| compound | space group | case | functional | remark | result | observed |
|---|---|---|---|---|---|---|
| ScPb2NbO6 | Pmm2 | - | PBE | doubtful | electron band mass 0.97 m₀ | - |
| ordered HgSe0.25S0.25Te0.5 | P4/mmm, no. 123 | - | HSE06 | - | calculated band gap Eg 0.00 eV | - |
| HfO6SnSr2 | P4/mmm, no. 123 | input structure in space group P4/mmm | HSE06@PBE | - | calculated Eg^dir 4.829 eV | - |
| Mg3Sb2 | P-3m1 | +1.6% uniaxial strain along [0001] | PBEsol0 | - | calculated Eg^dir 2.413 eV | - |
| As2Mg3 | Pn-3m, no. 224 | biaxially strained by +1.6% in the (001) plane | PBEsol | - | cell volume per atom 23.9 Å³ per atom | unstrained As2Mg3 (Pn-3m): volume = 22.70 Å³/atom (diffraction) |
| O3ScY | P3m1, no. 156 | at a pressure of 4.5 GPa | MACE-MPA-0 (machine-learned potential) | - | cell volume per atom 12.3 Å³ per atom | - |
| Ni2P2Y | I4/mmm, no. 139 | - | PBEsol | - | lattice parameter a 3.829 angstrom; c-axis lattice parameter 9.306 angstrom; density 6.531 g/cm³; mean distance to the closest neighbouring atom 2.385 angstrom | a = 3.859, c = 9.332 Å (powder) |
| Al3GaIn2N6 | Cm, no. 8 | - | PET-OMat-S (machine-learned potential) | - | lowest zone-center optical phonon frequency (negative if imaginary) 95.68 cm⁻¹ | - |
| NaTl-type CdLi | Fd-3m, no. 227 | - | r2SCAN | - | cell volume per atom 18.5 Å³ per atom | - |
| HfZrN2 | P4/mmm | +3% biaxial strain in the (001) plane | SevenNet-l3i5 (machine-learned potential) | - | E(ε) − E(0) 33.17 meV per atom; ⟨σ∥⟩ (tension positive) 13.76 GPa | - |
| CoMnO6Ti2 | R3, no. 146 | - | rigid-ion Morse (force field) | not the ground state | second-order elastic constant C44 49.49 GPa; polycrystalline Poisson's ratio ν (Hill average) 0.295; polycrystalline longitudinal sound velocity 7.268 km s⁻¹; polycrystalline shear wave velocity 3.922 km s⁻¹; Debye characteristic temperature from elastic data 587.7 K | - |
| CuAu-ordered Ga0.5Al0.5As | P-4m2, no. 115 | - | GW (G₀W₀@PBE) | - | calculated band gap Eg 1.35 eV | - |
| CdGeSe2 | P-6m2, no. 187 | - | r2SCAN+rVV10 | doubtful | density of states N(E) averaged over approximately EF ± 0.2 eV 0.288 states/eV per atom | - |
| Mo2Ti | I4/mmm, no. 139 | - | PET-OMat-S (machine-learned potential) | - | G_VRH 59.71 GPa; E_VRH 162.1 GPa; second-order elastic constant C11 311.5 GPa; second-order elastic constant C12 132.7 GPa; second-order elastic constant C13 135.7 GPa; second-order elastic constant C33 274.4 GPa | - |
| C | - | nanosheet | CHGNet 0.3.0 (machine-learned potential) | without LO-TO splitting | ω_max(Γ) 1229 cm⁻¹ | - |
| FeB-type NiY | Pnma, no. 62 | - | r2SCAN+rVV10 | doubtful: it includes the strain energy of another functional's geometry | formation enthalpy -0.39 eV per atom | - |
| alpha-Sn | - | (001) biaxial strain, ε∥ = +1.5%, ε⊥ = 0 | r2SCAN+SOC | - | density of states N(E) averaged over approximately EF ± 0.2 eV 0.051 states/eV per atom | - |
| CaF2-type NiSi2 | - | [110] axis strained uniaxially by -1.5% | PBE | - | density of states N(E) averaged over approximately EF ± 0.2 eV 0.303 states/eV per atom; mean Fermi speed 6.750 10⁵ m/s; E(ε) − E(0) 1.153 meV per atom; uniaxial stress σ (positive in tension) -1.976 GPa | - |
| GeO4Zr | Pmn21, no. 31 | - | PBE | - | electron band mass 0.38 m₀ | - |
| Ge2SiN4 | Pm | +2.4% shear strain between [001] and [010] | PBEsol | - | E(ε) − E(0) 1.510 meV per atom; shear stress 1.720 GPa | - |
| AlN3Sc2 | Immm, no. 71 | - | PET-OMat-S (machine-learned potential) | without LO-TO splitting | ω_max(Γ) 613 cm⁻¹ | - |
| O3SZr2 | Pmm2, no. 25 | - | SevenNet-0+D3(BJ) (machine-learned potential) | doubtful: it relaxed to a cell whose proportions differ from the given one's by over 8% | lowest zone-center optical phonon frequency (negative if imaginary) 43.36 cm⁻¹ | - |
| Ga2O4Zn | Fd-3m, no. 227 | at the lattice parameters of Sc2ZnO4 | PBE | - | mean distance to the closest neighbouring atom 2.097 angstrom; mean bond length between the Ga site and its 6 nearest neighbours 2.095 angstrom | - |
| Al5GaP6 | P31m | - | GFN1-xTB (tight binding) | without LO-TO splitting | ω_max(Γ) 382 cm⁻¹ | - |
| N3Nb2Zr | P-3m1, no. 164 | - | optB88-vdW | - | cell volume per atom 11.2 Å³ per atom | - |
| In2GaSb3 | Imm2 | - | AM05 | - | formation enthalpy -0.10 eV per atom | - |
| SnSi6Ge7 | R3 | -1.6% biaxial strain in the (0001) plane | PBEsol | - | cell volume per atom 21.7 Å³ per atom | - |
| Bi2SSeTe | - | nanosheet | PBE+D3(BJ) | doubtful | EA 4.60 eV | - |
| NbW6 | Fmmm, no. 69 | - | PET-OMat-S (machine-learned potential) | - | formation enthalpy -0.02 eV per atom | - |
| NbP2 | I4/mmm | on the lattice of NbAs2 | vdW-DF-cx | - | calculated band gap Eg 0.00 eV | - |
| B20 FeSi | - | uniaxially strained by +1.6% along [111], zero transverse strain | SevenNet-0 (machine-learned potential) | - | lowest zone-center optical phonon frequency (negative if imaginary) 119.5 cm⁻¹ | - |
| H-BLaO3 | P21/m, no. 11 | - | PBE | - | lowest zone-center optical phonon frequency (negative if imaginary) 49.89 cm⁻¹ | - |